Simulation summary

DFT-r2SCAN run on Fe2CoPt2Ni3 (space group No. 47) finished: volume per atom = 12.3 A^3/atom
DFT-PBEsol run on LaZrPd2Ge2 (space group No. 164) finished: volume per atom = 19.6 A^3/atom
PET-OMat-S (machine-learned potential) run on LiSmPd2P2 (space group No. 164) finished: volume per atom = 16.5 A^3/atom
DFT-PBEsol run on Sn2Te (space group No. 12) finished: volume per atom = 29.8 A^3/atom
rev-vdW-DF2 run on Nb2SnMoSe8 (space group No. 25) finished: volume per atom = 22.7 A^3/atom
SevenNet-0 (machine-learned potential) run on ordered In0.125Ga0.375Al0.5N (space group No. 156), under 12 GPa finished: volume per atom = 11.0 A^3/atom
MACE-MPA-0+D3(BJ) (machine-learned potential) run on CuH3NBr (space group No. 4) finished: volume per atom = 12.4 A^3/atom
EAM (force field) run on Co6NiPd (space group No. 6), ordered, space group Pm, 67% unlike pairs finished: volume per atom = 11.6 A^3/atom
DFT-PBEsol run on HfSiO4 (space group I41/amd), -1% biaxial strain in the (001) plane finished: volume per atom = 10.6 A^3/atom [observed: unstrained HfSiO4 (I41/amd): volume 10.73 Å³/atom (diffraction)]
Stillinger-Weber (force field) run on ordered Cd0.6Hg0.4Se (space group No. 44) finished: volume per atom = 27.9 A^3/atom
DFT-HSE06 run on Sb2Te3 (space group No. 167), uniaxial [1-100] strain of -1% finished: volume per atom = 40.2 A^3/atom [observed: unstrained Sb2Te3 (R-3m): volume 31.97 Å³/atom (302 K, diffraction)]
DFT-r2SCAN run on YB6 (space group Pm-3m), -2% biaxial strain in the (110) plane finished: volume per atom = 9.5 A^3/atom
DFT-PBEsol run on CsMnFeO6 (space group No. 162) (remark: not the ground state; doubtful) finished: volume per atom = 14.9 A^3/atom
r2SCAN+rVV10 run on LaNi3PtIn6 (space group No. 38) finished: volume per atom = 19.1 A^3/atom
MACE-MPA-0+D3(BJ) (machine-learned potential) run on C6H4BrPO2 (space group No. 1), under 2 GPa finished: volume per atom = 12.3 A^3/atom
DFT-HSE06 run on AgCdAlTe3 (space group Cm), +1.6% biaxial strain in the (001) plane finished: volume per atom = 32.8 A^3/atom
OFR2 run on SbInO3 (space group No. 8) finished: volume per atom = 15.7 A^3/atom
PET-MAD-S 1.6+D3(BJ) (machine-learned potential) run on C10H10F6BrN2P (space group No. 12) finished: volume per atom = 11.7 A^3/atom
MACE-MPA-0 (machine-learned potential) run on Ba2FePbO6 (space group P4/mmm) finished: volume per atom = 14.8 A^3/atom
DFT-r2SCAN run on Na3NbO8 (space group No. 121) finished: volume per atom = 12.2 A^3/atom
SCAN+rVV10 run on Ba4PbO5 (space group No. 87) finished: volume per atom = 20.2 A^3/atom
PET-OMat-S (machine-learned potential) run on ScC2 (space group No. 12) finished: volume per atom = 11.5 A^3/atom
DFT-PBEsol run on IrCo4Al5 (space group No. 123) finished: volume per atom = 11.7 A^3/atom
PET-OMat-S (machine-learned potential) run on Ba2CoNiN2 (space group No. 47) finished: volume per atom = 19.0 A^3/atom